Computed values

Formula  Symmetry  System  Functional  Remark  Result  measured
BeHgZnTe3  Cm  (010) surface plane, 8.5 Å thick film  r²SCAN  -  E_surf 0.24 J m-2  -
demicheleite-(Br) (BiSBr)  Pnma  neutral antisite sulfur on the bromine sublattice, 24 atoms per supercell  HSE06@PBE  -  theoretical max. energy gap near EF 1.356 eV; theoretical electronic gap between occupied and empty levels 1.104 eV; total magnetization of the cell 1 μ_B; maximum atom-resolved spin moment 0.376 μ_B  undoped BiSBr (Pnma): band gap 1.95 eV (experimental value quoted from Springer Materials)
B2CSe  -  sheet  r2SCAN+rVV10  doubtful  electron affinity 3.48 eV  -
LiNbO3-type LiTaO3  -  -  GGA-PBEsol  doubtful: it includes the strain energy of another functional's geometry  enthalpy of formation -2.78 eV per atom  formation enthalpy -1419.2 kJ/mol (hexagonal, 298 K)
SnSi2Ge3  I-4m2  (100) surface plane, H-passivated thin film, t = 6.1 Å  GGA-PBE  -  γ (relative to bulk and molecular H2) 0.266 J m-2  -
PdTaNbS6  Cm  -  PET-MAD-S 1.6 (machine-learned potential)  doubtful: it includes the strain energy of another functional's geometry  enthalpy of formation -0.99 eV per atom  -
ordered GeS0.5Se0.5  Pmc21  2D sheet, 3-layer-thick film  optB86b-vdW  doubtful: it includes the strain energy of another functional's geometry  energy of cleavage 0.52 J m-2  -
PbGeCSi  P3m1  substitutional antimony on the germanium site, 25% Sb doping  LDA  -  DOS near EF (about ±0.4 eV) 0.215 states/eV per atom  -
ordered Ti0.5Zr0.5C  P4/mmm  (110) surface plane, 6.8 Å thick film  r2SCAN+D3(BJ)-ATM  -  DOS near EF (about ±0.2 eV) 0.223 states/eV per atom  -
ordered In0.5Ga0.5N  P3m1  (11-20) surface plane, 10.1 Å thick film  RPBE  doubtful: it includes the strain energy of another functional's geometry  E_surf 1.09 J m-2  -
WO3  Cmcm  -  PET-OMAD-S (machine-learned potential)  -  bulk modulus B 165 GPa  WO3 (P21/c): bulk modulus 27 GPa
InAl2P2As  P3m1  neutral antisite arsenic on the phosphorus sublattice (next to 3 Al and 1 In), 24-atom supercell, elemental reference states  PET-OMat-S (machine-learned potential)  -  energy of formation 0.15 eV  -
zinc blende CdO  -  -  GGA-PBE  -  a-axis lattice constant 5.154 Å  -
hexagonal Laves phase ScRu2  -  substitutional titanium on the scandium site, 25% Ti doping  GGA-PBEsol  doubtful: the average over energy may be far from the value at the Fermi level itself, and can even change the other way  DOS near EF (about ±0.4 eV) 1.059 states/eV per atom  -
Cd3SSeTe  P3m1  (11-20) surface plane, 6.5 Å thick film  GGA-PBEsol  -  E_surf 0.32 J m-2  -
orthorhombic SrRuO3  -  (100) surface plane, 8.2 Å thick film  GGA-PBEsol  -  vacuum work function 4.52 eV  SrRuO3 (perovskite, Pnma): work function 5.2 eV
Zr3CN2  Immm  (010) surface plane, 9.3 Å thick film  LDA  -  E_surf 1.86 J m-2  -
Mo3GeSi5  Cm  -  GGA-PBEsol  -  volume 13.6 Å3/atom  -
InSe  R3m  2D sheet, 1-layer-thick film  optB88-vdW  -  electron affinity 4.65 eV  InSe (layered, R3m): electron affinity 4.45 eV (few layers)
t-HfO2  -  -  revPBE  doubtful: it includes the strain energy of another functional's geometry  enthalpy of formation -3.23 eV per atom  HfO2 (monoclinic, P21/c): formation enthalpy -1144.7 kJ/mol (298 K)
ordered Mg0.25Zn0.75O  P3m1  neutral vacancy on the magnesium sublattice (site 2 of 2), 48-atom supercell, elemental reference states  r²SCAN  doubtful: it includes the strain energy of another functional's geometry  energy of formation 9.10 eV  -
alpha-CaF2  -  -  r²SCAN  -  a-axis lattice constant 5.451 Å  a = 5.462 Å (X-ray powder diffraction standard)
C49 TiSi2  -  substitutional germanium on the silicon site (next to 4 Si and 4 Ti), 5% Ge doping  GGA-PBE  -  DOS near EF (about ±0.4 eV) 0.302 states/eV per atom  -
YSc3Al2N6  P3m1  neutral vacancy on the scandium sublattice (site 2 of 3), 48 atoms per supercell  GGA-PBE  doubtful: the moment doesn't fit the electron count, so bands are partly filled on this k-mesh  total magnetization of the cell 1.125 μ_B; maximum atom-resolved spin moment 0.142 μ_B  -
B1 BaS  -  neutral interstitial lithium atom, 32 atoms per supercell  GGA-PBEsol  -  theoretical max. energy gap near EF 2.233 eV; theoretical electronic gap between occupied and empty levels 0.000 eV  undoped BaS (Fm-3m): band gap 3.88 eV
PtSn4  Ccce  -  GGA-PBE  -  volume 25.3 Å3/atom  volume 23.39 Å³/atom (diffraction)
Cd3S2Se  P3m1  neutral native cadmium interstitial, 36 atoms per supercell  GGA-PBE  -  theoretical max. energy gap near EF 0.407 eV  -
Hf4ZrN5  Immm  (010) surface, 4.5 Å film  r²SCAN  -  nearest-neighbor distance averaged over all atoms 2.205 Å; film thickness (nucleus to nucleus) 2.471 Å; shortest nearest-neighbor distance 2.157 Å  -
BiSbSeTe2  C2/m  -  PBE+D3(BJ)  -  a-axis lattice constant 19.76 Å; lattice parameter b 4.242 Å; c 7.356 Å; ρ 7.219 g/cm³; nearest-neighbor distance averaged over all atoms 2.995 Å; lattice parameter β (conventional cell) 97.11 deg  -
Ni2AlO4  I41/amd  substitutional cobalt on the nickel site, sublattice concentration 1/8  r²SCAN  not the ground state  total magnetization of the cell 1.25 μ_B; maximum atom-resolved spin moment 1.522 μ_B  -
PbZnSeTe  R3m  2D sheet, 2-layer-thick film  LDA  doubtful  ionisation energy 5.56 eV  -
ordered Sn0.5Ge0.5O2  Pnc2  neutral antisite germanium on the tin sublattice, 24-atom supercell, elemental reference states  GGA-PBEsol  -  energy of formation 0.21 eV  -